Calculated properties

LiCuGeSe3 (space group P1, No. 1), superlattice period 1 + 1 by DFT-PBEsol -> volume per atom 22.1 Å³ per atom
ordered Hf0.5Zr0.5B2 (space group P6/mmm, No. 191), superlattice period 2 + 2 by hybrid DFT (HSE06) -> volume per atom 10.0 Å³ per atom
zircon-type yttrium chromate(V) by SevenNet-l3i5 (machine-learned potential) -> volume per atom 13.7 Å³ per atom; vs experimental value: volume 13.17 Å³/atom (diffraction)
ordered TiIrSi0.5Ge0.5 (space group P-6m2, No. 187) by DFT (LDA) -> volume per atom 14.2 Å³ per atom
Hf3Zr3Ru4Ir2 (space group P4/mmm), 1 + 1 superlattice by HSE12s -> volume per atom 17.1 Å³ per atom
TiNb (space group P-6m2, No. 187), superlattice period 3 + 3 by DFT (r2SCAN) -> volume per atom 17.9 Å³ per atom
ordered HfRuSi0.5Ge0.5 (space group P-6m2, No. 187), superlattice period 2 + 2 by optB88-vdW -> volume per atom 16.6 Å³ per atom
ordered BaMo0.5W0.5O4 (space group P2/c, No. 13), superlattice period 2 + 2 by DFT (r2SCAN) -> volume per atom 16.8 Å³ per atom